CaI2 (P-3m1) / rVV10 / V/N: 40 Å³/atom
OsSe2 (Pa-3) / r²SCAN-L / V/N: 18 Å³/atom [experiment: volume 17.52 Å³/atom (diffraction)]